InGaZnO4 (space group R3m), +0.75% uniaxial strain along [1-100] / PBE / elastic strain energy: 0.279 meV atom⁻¹ / uniaxial stress (tension positive): 1.113 GPa
L21 LuCu2In, +0.75% shear, axes [110] and [001] / PBEsol / near-Fermi-level density of states (DOS, window half-width ≈ 0.2 eV): 0.329 states/eV per atom / mean Fermi velocity ⟨v_F⟩: 7.231 10⁵ m/s / elastic strain energy: 0.165 meV atom⁻¹ / shear stress: 0.445 GPa
CuAl5 (space group R-3c) / EAM (force field) (remark: without LO-TO splitting) / highest phonon wavenumber at q = 0 (without LO–TO splitting): 304 cm⁻¹
InAl2GaPAs3 (space group Pm), biaxially strained by +0.5% in the (001) plane / PBE / electron band mass: 0.07 m0
TaNbCo6 (space group P4/mmm), +1.6% biaxial strain in the (001) plane, other dimensions held / PBEsol (remark: doubtful) / elastic strain energy: 10.54 meV atom⁻¹
MgSnO2 (space group P4mm), P = 6 GPa / PBE+D3(BJ) / volumetric strain: -15.38 %
Sn3S4Se2 (space group P-3m1), +1.5% biaxial strain in the (0001) plane / PBE+D3(BJ) / cell parameter a: 3.779 Å / lattice parameter c: 17.30 Å / theoretical density: 4.986 g/cc / average distance from each atom to its closest neighbor: 2.635 Å / minimum first-shell distance around S: 2.613 Å / longest S bond length in the first coordination shell: 2.616 Å
SnGeSi2O8 (space group P3), at 2 GPa / r2SCAN / volume per atom: 17.2 A^3/atom
YInO3 (space group R32) / r2SCAN / compression modulus: 161 GPa
TiSiC2 (space group R3m), uniaxial strain ∥ [0001]: -1.6% / HSE06+D3(BJ) / calculated E_g (direct): 2.283 eV
Li2NiAlO4 (space group C2/m), -3% biaxial strain in the (001) plane / PBEsol / net magnetization: 0.12 μB/atom
Sn4S5Se3 (space group Cm), biaxially strained by -2.4% in the (001) plane / HSE06@PBE / calculated E_g: 0.97 eV [lab value: unstrained SnS1.25Se0.75 (alloy, P-3m1): optical gap = 1.71 eV (300 K, piezoreflectance)]
In2Si2O7 (space group C2/m), at 12 GPa / PBEsol (remark: without LO-TO splitting) / highest phonon wavenumber at q = 0 (without LO–TO splitting): 1184 cm⁻¹ [lab value: In2Si2O7 (C2/m) at ambient pressure: highest zone-centre phonon = 1175 cm⁻¹ (infrared spectroscopy)]
BaPbHf2O6 (space group P4/mmm) / PBE (remark: doubtful) / reciprocal of the direction-averaged inverse hole effective mass: 1.587 m0
Sr2TiRuO6 (space group P4/mmm), P = 1.5 GPa / PBEsol / near-Fermi-level density of states (DOS, window half-width ≈ 0.2 eV): 0.359 states/eV per atom / spin polarisation near the Fermi level: 15.60 % / highest spin moment of any atom: 0.346 Bohr magnetons
Ga2AlInSb4 (space group Pmm2), uniaxial strain ∥ [010]: +4.5% / PBE / volume per atom: 32.4 A^3/atom
Sr2TaSnO6 (space group Fm-3m) / r2SCAN / calculated E_g: 0.00 eV
VNbO4 (space group Cmmm) / HSE06 / net magnetization: 0.33 μB/atom
YCo3B2 (space group P6/mmm) / PBEsol / theoretical density: 7.563 g/cc / average distance from each atom to its closest neighbor: 2.195 Å / cell parameter a: 4.949 Å / lattice parameter c: 2.975 Å / mean bond length between the Y site and its 20 nearest neighbours: 2.887 Å [lab value: a = 5.032, c = 3.025 Å (X-ray diffraction)]
Hf4ZrN5 (space group R-3m), -1.5% biaxial strain parallel to (0001), zero out-of-plane strain / PBEsol / near-Fermi-level density of states (DOS, window half-width ≈ 0.2 eV): 0.306 states/eV per atom / elastic strain energy: 11.12 meV atom⁻¹ / direction-averaged in-plane stress σ_ip (positive for tension): -10.56 GPa
CoCuGe2 (space group Pmn2_1), biaxially strained by +1% in the (100) plane / SevenNet-0 (machine-learned potential) / elastic strain energy: 0.413 meV atom⁻¹ / direction-averaged in-plane stress σ_ip (positive for tension): 0.486 GPa
Ge4SSe2Te (space group Pm), -0.75% uniaxial strain along [100] / r²SCAN+rVV10 / longest Se bond length in the first coordination shell: 2.574 Å / mean ε_trans: 0.197 %
wurtzite aluminum arsenide (space group P6_3mc) / PBEsol / polycrystalline shear wave velocity: 3.208 km/s / Debye temperature from elastic wave velocities: 374.5 K [lab value: AlAs (cubic, F-43m): Debye temperature = 417 K (300 K)]
rock-salt barium sulfide (space group Fm-3m) / r2SCAN / m.p.: 2323 K [lab value: melting point = 2205 °C, or 2478 K]
tetrataenite (NiFe) / PBE / stiffness matrix element C12: 57.34 GPa / stiffness matrix element C13: 141.9 GPa / stiffness matrix element C33: 290.5 GPa / stiffness matrix element C44: 122.0 GPa / highest spin moment of any atom: 2.652 Bohr magnetons / Poisson's ratio (Voigt–Reuss–Hill average): 0.294 [lab value: NiFe (alloy, Fm-3m): ordered moment = 2.6 μB (for Fe, neutron diffuse scattering)]
BiCoO2S (space group Pmm2) / rev-vdW-DF2 / highest spin moment of any atom: 1.782 Bohr magnetons
tungsten disulfide, free-standing 2D crystal, in the WSe2 lattice / PET-OMat-S (machine-learned potential) (remark: without LO-TO splitting) / highest phonon wavenumber at q = 0 (without LO–TO splitting): 406 cm⁻¹
TiTaCo6 (space group P4/mmm) / PET-OMat-S (machine-learned potential) / arithmetic mean of the Voigt and Reuss shear moduli: 106.0 GPa / VRH-averaged elastic modulus E: 272.1 GPa / stiffness matrix element C11: 287.3 GPa / stiffness matrix element C12: 171.7 GPa / stiffness matrix element C13: 170.2 GPa / stiffness matrix element C33: 286.3 GPa
NaCl-type tin monosulfide / r2SCAN / aggregate compressional wave velocity V_P: 4.555 km/s / polycrystalline shear wave velocity: 2.578 km/s / Debye temperature from elastic wave velocities: 294.6 K [lab value: SnS (Pnma): longitudinal speed of sound = 3715 m/s (ultrasonic pulse echo), transverse speed of sound = 1701 m/s (ultrasonic pulse echo), Debye temperature = 190 K (effective lattice temperature seen by Sn, high-temperature region, 119Sn Mössbauer recoil-free fraction)]
ScInAlN3 (space group C2/m) / LDA / minimum first-shell distance around N: 2.022 Å / longest N bond length in the first coordination shell: 2.358 Å
MgCdCr4Se8 (space group F-43m), spins alternating (001) planes / PBEsol / volume per atom: 21.5 A^3/atom
yttrium hexaboride (space group Pm-3m) / PBEsol / near-Fermi-level density of states (DOS, window half-width ≈ 0.2 eV): 0.121 states/eV per atom / VRH-averaged elastic modulus E: 209.7 GPa / stiffness matrix element C11: 471.2 GPa / stiffness matrix element C12: 30.70 GPa [lab value: Young's modulus = 383 GPa]